Within PET-MAD-S 1.6 (machine-learned potential), tetragonal In4SbSe3 (I4/mmm) is found to have an average volume per atom of 25.8 Å3/atom.
Within DFT-PBEsol, tetragonal YCu4Al2 (I4/mmm) is found to have an average volume per atom of 14.5 Å3/atom.
monoclinic Zr4Mo4SiGe3 (Pm) was studied in DFT-PBEsol, where its average volume per atom equals 16.9 Å3/atom.
monoclinic CoTi2S4 (C2/m) was studied in MACE-MPA-0 (machine-learned potential), where its average volume per atom equals 15.9 Å3/atom.
NiS (P42/mmc) was studied in DFT (r2SCAN), where its average volume per atom equals 15.6 Å3/atom. Experimentally, NiS (R3m) has a volume of 13.96 Å³/atom (diffraction).
MgSc2Se (R-3m) was studied in DFT-PBEsol, where its average volume per atom equals 22.3 Å3/atom.
orthorhombic Ca6Mg5Al (Immm) was studied in PET-MAD-S 1.6 (machine-learned potential), where its average volume per atom equals 30.5 Å3/atom.
Within rev-vdW-DF2, HfTeHBr (R3m) is found to have an average volume per atom of 20.6 Å3/atom.
Within DFT (r2SCAN), cubic TaV2Ru (F-43m) is found to have an average volume per atom of 14.4 Å3/atom.
Within r2SCAN+rVV10, tetragonal Al8Si (I4/mmm) is found to have an average volume per atom of 15.6 Å3/atom.
Within DFT-PBEsol, triclinic La4Al3GaO12 (P-1) is found to have an average volume per atom of 11.0 Å3/atom.
tetragonal WIr2In (P4/mmm) was studied in r2SCAN+SOC, where its average volume per atom equals 15.8 Å3/atom.
Within DFT (r2SCAN), scheelite-type PbMoO4 is found to have an average volume per atom of 15.0 Å3/atom. Measurements on it find a volume of 14.90 Å³/atom (diffraction).
Within DFT (r2SCAN), monoclinic Cd4ZnSTe2Se2 (C2) is found to have an average volume per atom of 29.2 Å3/atom.
tetragonal TiVO4 (I41md) was studied in SevenNet-l3i5 (machine-learned potential), where its average volume per atom equals 10.5 Å3/atom.
orthorhombic RuFeIr4 (Pmmm) was studied in MACE-MPA-0 (machine-learned potential), where its average volume per atom equals 14.0 Å3/atom.